LDA run on full-Heusler Ga₂IrLi finished: stiffness matrix element C44 = 91.08 GPa, polycrystalline Poisson's ratio ν (Hill average) = 0.368
LDA run on TaMo3 [P4/mmm], on the lattice of WMo3 finished: average electron speed at the Fermi level = 6.958 10⁵ m/s
r2SCAN run on rhombohedral C₂TaTiV [R3m] finished: electronic density of states near the Fermi level (within about 0.2 eV) = 0.367 states/eV per atom, isotropically averaged Drude plasma energy = 2.545 eV, basal-plane Drude plasma energy ħω_p = 2.466 eV, intraband plasma frequency ω_p (E ∥ c) = 2.695 eV, mean ρ_0 × λ over crystal directions = 23.43 10⁻¹⁶ Ω m², in-plane ρ_0 × λ (⊥ c) = 24.13 10⁻¹⁶ Ω m²
PBEsol run on B2 AuMg finished: volumetric mass density = 10.64 g/cc, average nearest-neighbor distance ⟨d_NN⟩ = 2.820 Å, a-axis lattice constant = 3.257 Å, mean bond length between the Au site and its 8 nearest neighbours = 2.820 Å; vs observed: a = 3.266 Å (CsCl type (B2))
r2SCAN run on alpha-Sn, under biaxial strain of +1.6% in the (110) plane finished: electronic density of states near the Fermi level (within about 0.2 eV) = 0.043 states/eV per atom, strain energy per atom = 4.844 meV atom⁻¹, half-trace of the in-plane stress tensor (compression negative) = 1.327 GPa
PET-OMAD-S (machine-learned potential) run on rhombohedral ordered Hg₀.₅Cd₀.₅Se [R3m] (remark: without LO-TO splitting) finished: top zone-centre optical mode = 180 cm-1
PBEsol run on MgCu2-type BaPd₂ finished: volumetric mass density = 9.439 g/cc, average nearest-neighbor distance ⟨d_NN⟩ = 2.953 Å, a-axis lattice constant = 7.899 Å, mean bond length between the Pd site and its 6 nearest neighbours = 2.793 Å; vs observed: a = 7.953 Å (C15 Cu2Mg type)
PET-OMAD-S (machine-learned potential) run on cubic CdO [Fm3̄m], external pressure of 2 GPa finished: volume per atom = 12.8 Å³ per atom; vs observed: CdO (Fm-3m) at ambient pressure: volume = 12.94 Å³/atom (diffraction)